Relaxed structures from a DFT study of Au on B's site in BN (P63/mmc)

They can include metastable forms and reference structures, such as a clean host or a free molecule. Learned potentials proposed many of the starting structures, and made any amorphous part.

A periodic cell (AuB47N48, charge -2), relaxed in HSE06 with forces of up to 0.24 eV/Å left:
96
Lattice="3.7508 -6.4965 6.5286 -7.5016 0 6.5286 -5.001 -8.662 0" pbc="T T T"
B -3.783 -5.016 1.204
N -3.652 -7.989 1.398
N -2.514 -5.764 1.357
B -1.276 -5.053 1.528
N -0.004 -1.447 1.518
B -1.286 -0.713 1.476
N -3.763 -3.613 1.615
N -1.258 -3.61 1.583
B -2.519 -2.897 1.609
B -0.007 -2.873 1.583
N -2.53 -1.468 1.571
Au -5.01 -7.352 2.91
N -5 -11.536 4.888
B -7.498 -10.09 4.908
B -4.997 -10.097 4.933
N -8.749 -9.371 4.899
B -8.763 -7.922 4.931
B -6.263 -7.922 4.922
B -3.729 -7.929 4.943
B -1.235 -7.939 4.943
N 0.011 -7.21 4.901
B -7.506 -5.759 4.923
B 0.02 -5.763 4.912
N -1.239 -5.04 4.906
N 1.258 -5.044 4.944
B -6.249 -3.592 4.897
B -3.743 -3.591 4.911
B -1.241 -3.595 4.889
N -4.995 -2.876 4.89
N -2.495 -2.873 4.896
B -5.001 -1.427 4.888
B -3.732 -12.255 4.955
N -2.512 -11.536 5.048
B -2.499 -10.116 4.983
N -6.251 -9.373 4.953
N -3.748 -9.373 4.961
N -1.243 -9.378 4.971
N -7.511 -7.198 4.956
N -2.479 -7.202 4.982
B -2.483 -5.762 4.951
B -4.994 -5.731 4.994
N -6.25 -5.034 4.953
N -3.736 -5.033 4.971
N -4.995 -7.189 5.084
B -1.249 -12.256 5.569
N -1.259 -12.006 7.169
B -2.484 -11.506 7.731
N -2.606 -14.483 7.92
B -3.769 -13.734 7.944
N -3.747 -12.258 7.891
B -9.992 -7.24 7.938
B -11.224 -9.376 7.998
N -8.713 -7.941 8.048
B -4.982 -11.552 8.078
N -9.978 -10.134 8.062
N -2.51 -10.098 8.148
B -8.744 -9.385 8.099
B -7.489 -7.217 8.127
B -0.012 -7.216 8.133
N -7.51 -5.771 8.139
N -0.045 -5.773 8.07
B -4.992 -2.896 8.147
N -6.248 -12.268 8.151
B -7.495 -11.55 8.184
N -7.492 -10.107 8.164
N -4.999 -10.104 8.162
B -6.245 -9.385 8.179
B -3.749 -9.384 8.204
B -1.257 -9.382 8.164
N -6.24 -7.938 8.193
N -1.263 -7.938 8.216
B -4.999 -7.214 8.234
B -2.506 -7.216 8.236
N -5.011 -5.771 8.219
N -2.517 -5.774 8.22
B -3.758 -5.051 8.227
B -1.268 -5.051 8.151
B -6.264 -5.046 8.184
N -6.253 -3.609 8.151
N -3.743 -3.616 8.187
N -3.755 -7.937 8.251
N -4.995 -11.536 11.4
B -4.997 -10.096 11.39
N -6.243 -9.374 11.383
N -3.744 -9.374 11.391
B -6.237 -7.931 11.403
B -3.745 -7.926 11.416
N -4.992 -7.21 11.412
N -2.496 -7.21 11.425
B -7.521 -14.417 11.544
N -6.251 -13.704 11.487
B -6.262 -12.254 11.484
B -7.492 -10.117 11.477
B -4.973 -5.756 11.537
N -8.748 -13.715 11.645
N -7.483 -11.535 11.577

A periodic cell (AuB47N48, charge +1, net moment 3 μB), relaxed in HSE06 with forces of up to 0.18 eV/Å left:
96
Lattice="3.7508 -6.4965 6.5286 -7.5016 0 6.5286 -5.001 -8.662 0" pbc="T T T"
N -6.405 -8.021 1.604
N -3.593 -8.027 1.626
B -3.721 -9.442 1.693
B -2.43 -7.212 1.729
N -2.488 -5.772 1.743
N -5.005 -5.617 1.726
B -1.238 -5.051 1.706
N -1.246 -3.61 1.709
B 0.004 -2.897 1.679
N 0.002 -1.45 1.685
B -1.272 -0.766 1.704
B -3.724 -5.016 1.776
N -3.747 -3.585 1.786
B -2.497 -2.891 1.755
N -2.522 -1.46 1.751
B -3.76 -12.267 4.806
N -2.505 -11.544 4.779
B -2.503 -10.096 4.849
N 1.243 -5.053 4.782
N -5.001 -11.549 4.882
B -7.499 -10.108 4.922
B -5.001 -10.104 4.898
N -8.75 -9.385 4.894
N -6.25 -9.385 4.913
N -3.751 -9.383 4.887
N -1.25 -9.383 4.873
B -8.741 -7.945 4.855
B -6.248 -7.941 4.903
B -3.752 -7.938 4.906
B -1.253 -7.939 4.899
N -7.499 -7.22 4.89
N -5 -7.218 4.903
N -2.5 -7.219 4.915
N 0 -7.219 4.879
B -7.499 -5.776 4.892
B -5.001 -5.775 4.917
B -2.503 -5.776 4.928
B -0.011 -5.778 4.859
N -6.252 -5.053 4.916
N -3.75 -5.054 4.938
N -1.251 -5.054 4.914
B -6.25 -3.612 4.907
B -3.749 -3.612 4.939
B -1.252 -3.611 4.916
N -5 -2.889 4.92
N -2.499 -2.888 4.94
B -4.993 -1.452 4.869
Au -1.23 -13.676 6.93
B -7.5 -11.553 8.148
N -6.239 -7.942 8.149
B -5 -7.214 8.139
N -5.003 -5.774 8.138
B -3.756 -5.057 8.13
N -3.745 -3.619 8.147
B -3.814 -13.704 8.229
N -6.257 -12.272 8.161
N -3.767 -12.263 8.224
B -5.014 -11.541 8.188
N -9.973 -10.138 8.221
N -7.492 -10.112 8.158
N -5.003 -10.102 8.173
B -8.731 -9.395 8.206
B -6.247 -9.383 8.154
B -3.764 -9.365 8.198
N -8.707 -7.95 8.245
N -3.756 -7.93 8.157
N -1.26 -7.937 8.222
B -7.473 -7.216 8.19
B -2.507 -7.218 8.175
B -0.016 -7.221 8.248
N -7.496 -5.774 8.184
N -2.515 -5.777 8.159
N -0.041 -5.778 8.242
B -6.25 -5.054 8.153
B -1.276 -5.05 8.184
N -6.25 -3.614 8.167
B -4.991 -2.91 8.172
B -2.535 -11.506 8.272
N -2.519 -10.073 8.271
B -1.257 -9.373 8.272
B -7.468 -14.458 11.268
N -8.752 -13.716 11.285
N -6.244 -13.715 11.31
B -6.243 -12.268 11.327
B -8.753 -12.233 11.261
N -7.498 -11.545 11.302
B -3.751 -7.95 11.336
N -5.004 -7.224 11.307
N -2.497 -7.226 11.318
B -5.035 -5.795 11.264
N -5.001 -11.549 11.396
B -7.502 -10.098 11.369
B -5.002 -10.106 11.4
N -6.252 -9.384 11.396
N -3.751 -9.385 11.406
B -6.259 -7.945 11.372

A periodic cell (AuB47N48, charge +1, net moment 1 μB), relaxed in HSE06 with forces of up to 0.20 eV/Å left:
96
Lattice="3.7508 -6.4965 6.5286 -7.5016 0 6.5286 -5.001 -8.662 0" pbc="T T T"
Au -4.715 -7.417 0.434
N -6.407 -8.04 1.597
B -3.717 -5.017 1.615
N -2.485 -5.766 1.701
B -1.237 -5.044 1.687
N -3.753 -3.589 1.719
N -1.248 -3.606 1.689
B -2.502 -2.891 1.735
B 0.003 -2.893 1.699
N 0.004 -1.45 1.747
B -1.275 -0.769 1.725
B -2.447 -7.201 1.841
N -2.53 -1.461 1.752
B -3.736 -9.419 1.862
N -3.652 -7.978 1.961
B -3.762 -12.267 4.834
N -2.508 -11.542 4.809
B -8.738 -7.942 4.85
N 1.24 -5.052 4.812
N -5.004 -11.549 4.892
B -7.498 -10.108 4.919
B -5.002 -10.105 4.913
B -2.507 -10.095 4.876
N -8.753 -9.383 4.899
N -6.251 -9.385 4.92
N -3.753 -9.381 4.915
N -1.252 -9.383 4.893
B -6.248 -7.94 4.913
B -3.756 -7.936 4.927
B -1.255 -7.939 4.918
N -7.5 -7.217 4.883
N -5.004 -7.217 4.941
N -2.502 -7.218 4.936
N -0.003 -7.218 4.895
B -7.499 -5.774 4.873
B -5.003 -5.777 4.921
B -2.506 -5.775 4.93
B -0.013 -5.777 4.876
N -6.253 -5.05 4.897
N -3.754 -5.053 4.926
N -1.255 -5.055 4.913
B -6.252 -3.61 4.894
B -3.749 -3.611 4.924
B -1.253 -3.612 4.913
N -5.002 -2.886 4.915
N -2.5 -2.888 4.928
B -4.991 -1.451 4.892
N -1.218 -12.115 7.858
N -3.76 -12.269 8.043
B -2.521 -11.537 8.024
B -3.797 -13.708 8.111
N -6.259 -12.267 8.134
B -5.01 -11.544 8.1
N -5.008 -10.104 8.128
B -3.762 -9.38 8.148
B -7.504 -11.544 8.166
N -7.502 -10.102 8.194
N -2.509 -10.097 8.155
B -6.252 -9.379 8.164
B -1.26 -9.376 8.198
N -6.245 -7.938 8.179
N -3.758 -7.939 8.163
N -1.27 -7.938 8.2
B -7.481 -7.209 8.232
B -5.001 -7.214 8.161
B -2.514 -7.215 8.168
B -0.023 -7.222 8.22
N -7.497 -5.769 8.204
N -5.005 -5.771 8.169
N -2.515 -5.771 8.168
N -0.036 -5.78 8.178
B -3.759 -5.051 8.156
B -6.251 -5.049 8.182
B -1.271 -5.047 8.153
N -6.25 -3.608 8.202
N -3.751 -3.609 8.184
B -4.997 -2.896 8.234
N -9.987 -10.119 8.33
B -8.74 -9.382 8.292
N -8.722 -7.937 8.327
B -7.475 -14.443 11.259
N -8.767 -13.702 11.316
N -6.246 -13.712 11.298
B -6.246 -12.26 11.311
B -8.76 -12.225 11.279
N -7.501 -11.542 11.302
N -5.009 -7.22 11.337
B -5.043 -5.789 11.294
N -5.002 -11.548 11.371
B -7.504 -10.096 11.374
B -5.003 -10.104 11.386
N -6.252 -9.384 11.394
N -3.753 -9.379 11.4
B -6.264 -7.944 11.388
B -3.761 -7.946 11.363
N -2.503 -7.212 11.38

A periodic cell (AuB47N48, charge +2), relaxed in DD-RSH-CAM with forces of up to 0.49 eV/Å left:
96
Lattice="3.7508 -6.4965 6.5286 -7.5016 0 6.5286 -5.001 -8.662 0" pbc="T T T"
N -3.574 -8.02 1.335
B -3.742 -9.441 1.493
N 0.002 -1.452 1.505
B -1.253 -0.775 1.5
B -2.43 -7.199 1.62
B 0.008 -2.903 1.595
N -2.49 -5.77 1.702
B -1.228 -5.048 1.67
N -1.242 -3.611 1.662
B -2.486 -2.891 1.715
N -2.509 -1.451 1.653
N -3.742 -3.591 1.816
B -3.707 -5.014 1.862
N -5 -5.665 2.003
B -3.767 -12.275 4.833
N 1.244 -5.058 4.804
N -4.998 -11.551 4.881
N -2.499 -11.557 4.858
B -7.494 -10.107 4.903
B -5 -10.102 4.904
B -2.504 -10.093 4.897
N -8.746 -9.386 4.877
N -6.246 -9.383 4.904
N -3.748 -9.383 4.91
N -1.252 -9.388 4.91
B -8.736 -7.948 4.858
B -6.243 -7.939 4.92
B -3.753 -7.935 4.933
B -1.256 -7.937 4.907
N -7.496 -7.22 4.891
N -4.998 -7.216 4.941
N -2.501 -7.218 4.921
N -0.004 -7.222 4.877
B -7.496 -5.778 4.903
B -5 -5.775 4.933
B -2.502 -5.774 4.926
B -0.015 -5.781 4.856
N -6.253 -5.052 4.92
N -3.749 -5.052 4.934
N -1.251 -5.053 4.898
B -6.249 -3.611 4.906
B -3.747 -3.61 4.926
B -1.253 -3.61 4.9
N -4.998 -2.888 4.907
N -2.497 -2.887 4.916
B -4.989 -1.453 4.861
Au -1.241 -13.391 7.043
N -2.678 -14.518 7.835
B -3.819 -13.695 8.135
N -9.988 -10.121 8.144
N -6.25 -3.617 8.144
N -6.257 -12.276 8.184
N -3.758 -12.266 8.218
B -7.505 -11.555 8.173
B -5.02 -11.541 8.202
N -7.499 -10.115 8.181
N -5.006 -10.108 8.216
B -8.736 -9.397 8.172
B -6.253 -9.387 8.193
N -8.725 -7.952 8.21
N -6.246 -7.947 8.189
N -3.754 -7.942 8.209
N -1.256 -7.942 8.239
B -7.479 -7.219 8.195
B -5 -7.223 8.183
B -2.509 -7.222 8.213
B -0.013 -7.226 8.207
N -7.497 -5.779 8.173
N -5.004 -5.782 8.177
N -2.511 -5.781 8.2
N -0.027 -5.783 8.211
B -6.248 -5.06 8.16
B -3.759 -5.062 8.171
B -1.274 -5.053 8.2
N -3.751 -3.618 8.184
B -4.999 -2.907 8.151
N -2.509 -10.088 8.334
B -3.765 -9.375 8.252
B -1.252 -9.372 8.317
B -2.541 -11.509 8.379
B -7.463 -14.472 11.29
N -6.245 -13.721 11.342
B -8.754 -12.248 11.291
B -3.752 -7.955 11.343
N -5.007 -7.231 11.323
N -2.497 -7.23 11.33
B -5.043 -5.809 11.284
N -8.754 -13.74 11.362
B -6.236 -12.278 11.369
N -7.505 -11.56 11.393
N -5.003 -11.553 11.414
B -7.504 -10.097 11.42
B -5.004 -10.108 11.412
N -6.257 -9.389 11.417
N -3.754 -9.388 11.407
B -6.264 -7.948 11.379

A periodic cell (AuB47N48, charge +1, net moment 1 μB), relaxed in DD-RSH-CAM with forces of up to 0.17 eV/Å left:
96
Lattice="3.7508 -6.4965 6.5286 -7.5016 0 6.5286 -5.001 -8.662 0" pbc="T T T"
N -3.554 -8.026 1.45
B -3.729 -9.428 1.548
N 0.002 -1.446 1.541
B -1.258 -0.748 1.532
B 0.006 -2.892 1.61
B -2.426 -7.212 1.667
N -2.481 -5.767 1.731
B -1.229 -5.046 1.688
N -1.245 -3.606 1.673
B -2.492 -2.885 1.724
N -2.511 -1.451 1.665
N -3.743 -3.595 1.819
N -5.01 -5.666 1.943
B -3.714 -5.025 1.854
B -3.764 -12.275 4.798
N -2.503 -11.553 4.784
B -2.504 -10.097 4.848
N 1.244 -5.058 4.782
N -4.999 -11.55 4.863
B -7.495 -10.107 4.906
B -4.999 -10.103 4.886
N -8.747 -9.386 4.885
N -6.246 -9.384 4.903
N -3.748 -9.383 4.886
N -1.252 -9.387 4.877
B -8.738 -7.947 4.858
B -6.244 -7.94 4.914
B -3.752 -7.937 4.916
B -1.254 -7.939 4.893
N -7.497 -7.22 4.894
N -4.998 -7.219 4.939
N -2.5 -7.218 4.915
N -0.003 -7.221 4.874
B -7.497 -5.778 4.901
B -4.999 -5.778 4.929
B -2.502 -5.775 4.922
B -0.011 -5.779 4.851
N -6.251 -5.054 4.923
N -3.749 -5.052 4.936
N -1.251 -5.053 4.897
B -6.249 -3.612 4.912
B -3.746 -3.611 4.93
B -1.251 -3.61 4.896
N -4.998 -2.891 4.917
N -2.496 -2.887 4.92
B -4.989 -1.454 4.872
Au -1.262 -13.353 6.963
N -2.681 -14.501 7.902
N -6.248 -3.613 8.148
B -3.821 -13.706 8.157
N -6.263 -12.281 8.192
N -3.776 -12.264 8.237
B -7.502 -11.556 8.175
B -5.024 -11.544 8.215
N -9.979 -10.132 8.162
N -7.496 -10.117 8.182
N -5.006 -10.106 8.217
B -8.735 -9.396 8.187
B -6.251 -9.389 8.191
N -8.705 -7.952 8.233
N -6.236 -7.948 8.187
N -3.753 -7.941 8.203
N -1.257 -7.948 8.24
B -7.471 -7.223 8.205
B -4.997 -7.223 8.178
B -2.505 -7.227 8.211
B -0.013 -7.227 8.217
N -7.492 -5.78 8.184
N -5.006 -5.781 8.171
N -2.517 -5.786 8.198
N -0.042 -5.785 8.229
B -6.25 -5.054 8.162
B -3.76 -5.065 8.167
B -1.279 -5.06 8.21
N -3.746 -3.625 8.179
B -4.992 -2.907 8.156
N -2.515 -10.087 8.337
B -3.765 -9.376 8.25
B -1.254 -9.38 8.315
B -2.546 -11.515 8.369
B -8.757 -12.25 11.249
B -7.469 -14.469 11.294
N -8.754 -13.736 11.33
N -6.245 -13.722 11.33
N -7.505 -11.558 11.347
N -5.007 -7.232 11.328
N -2.496 -7.231 11.339
B -5.036 -5.806 11.283
B -6.24 -12.279 11.351
N -5.003 -11.554 11.408
B -7.505 -10.1 11.388
B -5.003 -10.11 11.41
N -6.256 -9.39 11.407
N -3.753 -9.388 11.415
B -3.751 -7.952 11.356
B -6.262 -7.949 11.379

A periodic cell (AuB47N48, net moment 2 μB), relaxed in DD-RSH-CAM with forces of up to 0.12 eV/Å left:
96
Lattice="3.7508 -6.4965 6.5286 -7.5016 0 6.5286 -5.001 -8.662 0" pbc="T T T"
B -1.271 -0.744 1.438
B -3.725 -9.421 1.533
N -3.748 -3.586 1.542
B -2.502 -2.886 1.535
N -2.519 -1.457 1.486
N -0.001 -1.454 1.522
N -3.613 -8.024 1.579
B -2.463 -7.22 1.593
N -2.49 -5.771 1.624
N -5.009 -5.618 1.588
B -1.246 -5.052 1.615
B -3.738 -5.027 1.582
N -1.249 -3.61 1.58
B 0 -2.889 1.573
Au -5.146 -7.305 2.834
B -3.748 -12.272 4.89
N -2.499 -11.55 4.89
N -5 -11.548 4.916
B -2.492 -10.112 4.927
N -8.751 -9.382 4.924
N -1.246 -9.385 4.899
B -8.76 -7.94 4.946
B -1.241 -7.943 4.916
N 0.003 -7.218 4.874
B 0.002 -5.774 4.88
N 1.249 -5.051 4.864
N -1.249 -5.05 4.906
B -6.252 -3.6 4.933
B -3.751 -3.601 4.941
B -1.25 -3.607 4.915
N -5 -2.884 4.917
N -2.5 -2.885 4.924
B -5.004 -1.439 4.903
B -7.506 -10.107 4.952
B -4.998 -10.112 4.983
N -6.252 -9.387 5.013
N -3.746 -9.388 4.993
B -3.721 -7.953 5.042
N -7.506 -7.216 5.012
N -2.491 -7.216 4.982
B -7.505 -5.77 4.984
B -2.493 -5.771 4.964
B -4.998 -5.744 5.048
N -6.252 -5.046 5
N -3.745 -5.046 4.992
B -6.272 -7.951 5.06
N -4.993 -7.214 5.084
N -2.621 -14.499 7.861
B -3.79 -13.714 7.978
B -0.013 -7.218 8.044
N -0.035 -5.774 8.034
N -6.258 -12.269 8.128
N -3.767 -12.262 8.066
B -7.501 -11.551 8.145
B -5.007 -11.546 8.115
B -2.523 -11.51 8.069
N -9.976 -10.135 8.075
N -7.493 -10.11 8.148
N -5.004 -10.101 8.141
N -2.519 -10.069 8.07
B -8.737 -9.391 8.113
B -3.762 -9.366 8.119
B -1.255 -9.37 8.08
N -8.716 -7.946 8.111
N -3.758 -7.928 8.147
N -1.261 -7.931 8.1
B -7.484 -7.217 8.147
B -2.507 -7.211 8.134
N -2.511 -5.773 8.145
B -1.268 -5.049 8.105
N -6.25 -3.613 8.137
N -3.747 -3.616 8.149
B -4.993 -2.903 8.12
B -6.248 -9.385 8.155
N -6.241 -7.94 8.159
B -5.001 -7.21 8.169
N -7.495 -5.774 8.159
N -5.003 -5.771 8.166
B -3.753 -5.053 8.162
B -6.252 -5.05 8.161
B -7.505 -14.434 11.412
N -8.751 -13.715 11.38
N -6.251 -13.714 11.429
B -8.749 -12.276 11.409
B -6.251 -12.272 11.427
N -7.499 -11.551 11.407
N -4.998 -11.549 11.445
B -7.498 -10.109 11.408
B -5 -10.105 11.418
N -6.249 -9.385 11.395
N -3.75 -9.382 11.416
B -6.247 -7.941 11.391
B -3.751 -7.937 11.4
N -5 -7.217 11.382
N -2.501 -7.217 11.406
B -4.999 -5.772 11.399

A periodic cell (AuB47N48, charge -1, net moment 1 μB), relaxed in DD-RSH-CAM with forces of up to 0.12 eV/Å left:
96
Lattice="3.7508 -6.4965 6.5286 -7.5016 0 6.5286 -5.001 -8.662 0" pbc="T T T"
N -5.006 -5.617 1.594
N -2.482 -5.776 1.722
B -1.25 -5.05 1.684
B -3.733 -5.04 1.697
N -3.749 -3.593 1.727
N -1.247 -3.604 1.698
B -2.504 -2.885 1.735
B 0 -2.866 1.715
B -3.707 -9.376 1.849
B -2.465 -7.253 1.805
N -2.525 -1.461 1.762
N 0.004 -1.439 1.806
B -1.28 -0.711 1.823
N -6.376 -7.984 1.855
N -3.618 -7.994 1.997
B -3.758 -12.268 4.833
N -2.506 -11.545 4.811
B -8.744 -7.938 4.847
N 1.241 -5.049 4.807
N -5.003 -11.548 4.889
B -7.5 -10.104 4.898
B -5.002 -10.102 4.894
B -2.506 -10.099 4.864
N -8.751 -9.382 4.876
N -6.252 -9.383 4.908
N -3.752 -9.383 4.903
N -1.251 -9.382 4.876
B -6.247 -7.937 4.88
B -3.755 -7.936 4.877
B -1.254 -7.938 4.892
N -7.5 -7.215 4.884
N -5.002 -7.216 4.921
N -2.499 -7.217 4.915
N -0.001 -7.217 4.877
B -7.499 -5.775 4.871
B -5.001 -5.78 4.892
B -2.503 -5.776 4.903
B -0.007 -5.774 4.865
N -6.25 -5.052 4.888
N -3.751 -5.052 4.906
N -1.252 -5.052 4.9
B -6.25 -3.611 4.874
B -3.75 -3.611 4.899
B -1.252 -3.609 4.899
N -5.001 -2.888 4.884
N -2.501 -2.887 4.91
B -4.997 -1.446 4.854
Au -1.19 -13.89 6.927
N -6.26 -12.274 8.143
B -7.499 -11.553 8.138
N -7.486 -10.113 8.144
N -5.003 -10.104 8.143
B -6.244 -9.384 8.136
N -6.236 -7.94 8.136
N -3.757 -7.932 8.149
B -4.999 -7.213 8.132
N -5.006 -5.771 8.134
N -2.52 -5.777 8.143
B -3.759 -5.054 8.13
N -3.747 -3.617 8.138
N -3.774 -12.27 8.175
B -5.004 -11.553 8.151
B -2.526 -11.53 8.179
N -9.97 -10.133 8.234
N -2.519 -10.079 8.21
B -8.732 -9.391 8.199
B -3.76 -9.373 8.167
B -1.256 -9.38 8.219
N -8.698 -7.949 8.215
N -1.265 -7.939 8.194
B -7.479 -7.216 8.165
B -2.508 -7.219 8.16
B -0.014 -7.221 8.239
N -7.492 -5.77 8.174
N -0.052 -5.78 8.224
B -1.274 -5.057 8.167
B -6.253 -5.044 8.158
N -6.25 -3.606 8.185
B -4.993 -2.894 8.179
B -3.784 -13.74 8.262
N -8.752 -13.709 11.226
B -7.484 -14.44 11.318
N -6.24 -13.709 11.312
B -6.246 -12.268 11.334
B -8.754 -12.245 11.29
N -7.499 -11.543 11.32
B -3.75 -7.944 11.339
N -5.003 -7.223 11.325
N -2.498 -7.224 11.322
B -5.022 -5.78 11.31
N -5 -11.546 11.381
B -7.503 -10.1 11.373
B -5.001 -10.105 11.384
N -6.252 -9.383 11.385
N -3.751 -9.383 11.383
B -6.256 -7.941 11.377

A periodic cell (AuB47N48, charge -2), relaxed in DD-RSH-CAM:
96
Lattice="3.7508 -6.4965 6.5286 -7.5016 0 6.5286 -5.001 -8.662 0" pbc="T T T"
B -3.778 -5.011 1.193
N -3.636 -7.998 1.375
N -2.513 -5.763 1.357
B -1.275 -5.053 1.522
N -0.003 -1.447 1.511
B -1.289 -0.714 1.471
N -3.762 -3.605 1.586
N -1.257 -3.61 1.576
B -2.517 -2.894 1.596
B -0.006 -2.871 1.576
N -2.534 -1.467 1.572
Au -5.009 -7.336 2.878
N -5.003 -11.535 4.899
B -7.502 -10.091 4.915
B -4.998 -10.096 4.94
N -8.75 -9.371 4.91
B -8.764 -7.922 4.944
B -6.266 -7.927 4.944
N 0.011 -7.209 4.911
B -7.504 -5.759 4.934
B 0.019 -5.762 4.924
N -1.241 -5.04 4.912
B -6.247 -3.592 4.903
B -3.744 -3.592 4.914
B -1.242 -3.596 4.898
N -4.994 -2.876 4.895
N -2.496 -2.874 4.901
B -5.003 -1.427 4.899
B -3.735 -12.254 4.971
B -2.498 -10.116 4.993
N -6.253 -9.374 4.957
N -3.749 -9.373 4.965
N -1.243 -9.377 4.978
B -3.728 -7.933 4.957
B -1.234 -7.939 4.95
N -7.509 -7.2 4.964
N -2.481 -7.204 4.982
B -2.484 -5.763 4.953
B -4.994 -5.735 4.986
N -6.248 -5.035 4.952
N -3.738 -5.035 4.966
N 1.257 -5.042 4.956
N -2.516 -11.534 5.064
N -4.995 -7.193 5.055
B -1.248 -12.255 5.575
N -1.258 -12.005 7.176
B -2.489 -11.502 7.719
N -2.621 -14.491 7.895
B -3.774 -13.738 7.939
N -3.748 -12.257 7.89
B -9.985 -7.243 7.936
B -11.218 -9.379 7.995
N -6.248 -12.27 8.145
B -4.983 -11.554 8.071
N -9.972 -10.136 8.075
N -2.514 -10.091 8.116
B -8.738 -9.388 8.104
B -1.26 -9.379 8.135
N -8.708 -7.944 8.059
B -7.488 -7.217 8.127
B -0.017 -7.218 8.127
N -7.508 -5.771 8.133
N -0.049 -5.775 8.076
B -1.27 -5.053 8.147
N -6.252 -3.609 8.146
B -4.991 -2.896 8.146
B -7.494 -11.553 8.178
N -7.488 -10.111 8.163
N -4.999 -10.105 8.152
B -6.243 -9.386 8.174
B -3.752 -9.381 8.183
N -6.239 -7.939 8.186
N -3.757 -7.935 8.23
N -1.269 -7.938 8.196
B -5.001 -7.213 8.219
B -2.51 -7.214 8.218
N -5.011 -5.771 8.206
N -2.519 -5.773 8.207
B -3.759 -5.051 8.215
B -6.264 -5.045 8.174
N -3.743 -3.616 8.179
N -4.991 -11.535 11.415
B -4.994 -10.095 11.405
N -6.24 -9.373 11.399
N -3.742 -9.374 11.401
B -6.236 -7.931 11.417
B -3.744 -7.926 11.428
N -4.992 -7.211 11.425
N -2.496 -7.21 11.436
N -6.251 -13.703 11.499
B -6.259 -12.253 11.502
B -7.49 -10.115 11.492
B -7.521 -14.417 11.56
N -7.477 -11.532 11.594
B -4.973 -5.756 11.553
N -8.748 -13.716 11.653

A periodic cell (AuB47N48, charge +1, net moment 3 μB), relaxed in DD-RSH-CAM:
96
Lattice="3.7508 -6.4965 6.5286 -7.5016 0 6.5286 -5.001 -8.662 0" pbc="T T T"
B -3.732 -9.47 1.729
N -6.393 -8.015 1.737
N -3.621 -8.013 1.652
B -1.233 -5.047 1.715
N -1.245 -3.612 1.717
B 0.003 -2.904 1.695
N 0.005 -1.458 1.723
B -1.272 -0.752 1.75
B -2.415 -7.191 1.756
N -2.485 -5.771 1.763
N -5.007 -5.625 1.819
B -3.736 -5.019 1.8
N -3.747 -3.587 1.775
B -2.499 -2.889 1.754
N -2.519 -1.459 1.753
B -3.758 -12.269 4.809
N -2.503 -11.546 4.779
B -2.503 -10.098 4.847
B -8.74 -7.944 4.845
N 1.245 -5.054 4.786
N -4.999 -11.55 4.88
B -7.497 -10.108 4.911
B -5.002 -10.105 4.898
N -8.749 -9.385 4.885
N -6.249 -9.385 4.914
N -3.751 -9.382 4.883
N -1.252 -9.383 4.859
B -6.248 -7.94 4.906
B -3.755 -7.937 4.916
B -1.254 -7.938 4.886
N -7.499 -7.218 4.892
N -5.001 -7.217 4.924
N -2.502 -7.218 4.903
N -0.002 -7.219 4.865
B -7.5 -5.775 4.884
B -5.003 -5.775 4.915
B -2.504 -5.774 4.92
B -0.01 -5.777 4.856
N -6.254 -5.051 4.912
N -3.751 -5.054 4.93
N -1.252 -5.053 4.904
B -6.251 -3.611 4.891
B -3.749 -3.612 4.923
B -1.251 -3.61 4.908
N -5 -2.89 4.904
N -2.498 -2.889 4.926
B -4.992 -1.453 4.852
Au -1.235 -13.669 6.927
B -7.5 -11.554 8.145
N -6.242 -7.94 8.147
B -4.997 -7.216 8.14
N -5.002 -5.776 8.141
B -3.753 -5.06 8.134
N -3.747 -3.619 8.144
N -6.259 -12.271 8.159
N -3.768 -12.261 8.227
B -5.013 -11.542 8.181
N -9.982 -10.135 8.207
N -7.498 -10.108 8.151
N -5.006 -10.1 8.167
B -8.732 -9.395 8.194
B -6.246 -9.382 8.151
B -3.761 -9.368 8.194
N -8.717 -7.944 8.224
N -3.756 -7.932 8.157
N -1.26 -7.936 8.213
B -7.471 -7.213 8.181
B -2.507 -7.218 8.172
B -0.015 -7.22 8.246
N -7.494 -5.775 8.187
N -2.512 -5.776 8.16
N -0.037 -5.777 8.242
B -6.245 -5.057 8.158
B -1.271 -5.051 8.184
N -6.248 -3.617 8.174
B -4.992 -2.916 8.166
B -3.802 -13.705 8.262
B -2.533 -11.512 8.294
N -2.517 -10.076 8.262
B -1.257 -9.371 8.262
B -7.468 -14.458 11.248
N -8.75 -13.718 11.242
B -8.751 -12.238 11.244
N -6.243 -13.716 11.306
B -6.243 -12.268 11.315
N -7.498 -11.545 11.289
B -3.751 -7.949 11.323
N -5.004 -7.225 11.3
N -2.496 -7.227 11.31
B -5.031 -5.795 11.251
N -5.002 -11.548 11.386
B -7.502 -10.098 11.356
B -5.003 -10.105 11.384
N -6.254 -9.384 11.38
N -3.753 -9.384 11.393
B -6.259 -7.945 11.362
